First-principles data

Compound & Symmetry & experimental value & Method & Remark & Result \\
\hline
tetragonal Ba$_{3}$TiO$_{5}$ & I4/mcm, no. 140 & - & GW (G0W0@r2SCAN) & - & calculated band gap 4.79 eV \\
tetragonal LuSb₂O₄Br & P4/mmm & - & r2SCAN & - & energy of formation -2.12 eV/atom \\
TiCrAl & Imma & - & r2SCAN & - & volume 15.8 Å³/atom \\
tetragonal EuPd$_{2}$Si$_{2}$ & I4/mmm, no. 139 & - & r2SCAN & - & net moment 0.00 μB/atom \\
Ca2CoFeO6 & P21/c & - & r2SCAN+U & - & density 4.52 g/cm³; energy above competing phases 48 meV/atom; states at Fermi level 0.12 per eV per atom \\
triclinic Al$_{4}$O$_{3}$(AsO$_{4}$)$_{2}$ & P$\bar{1}$, no. 2 & - & PBE & - & energy of formation -2.20 eV/atom \\
KSbS2 & C2/c & band gap 1.67 eV (polycrystal, 300 K, database entry flagged as not calculated), density 3.26 g/cm³ (monoclinic, X-ray density) & HSE06+D3 & - & calculated least direct gap 2.10 eV; density 3.47 g/cm³; energy above competing phases -22 meV/atom \\
orthorhombic BFO & Pbam, no. 55 & - & r2SCAN+U & - & calculated band gap 2.55 eV \\
HfNBr & Pmmn & - & G0W0@r2SCAN & - & calculated excess of the least direct gap over the band gap by G0W0, before the exciton 0.00 eV \\
cubic KFe$_{3}$Nb$_{4}$O$_{12}$ & Im$\bar{3}$, no. 204 & - & r2SCAN+U & the magnetic order is undecided & net moment 0.00 μB/atom \\
orthorhombic CoGa$_{2}$ & Cmmm, no. 65 & - & PBE & - & volume 14.8 Å³/atom \\
rhombohedral BC$_{6}$ & R$\bar{3}$m, no. 166 & - & r2SCAN & - & volume 5.9 Å³/atom \\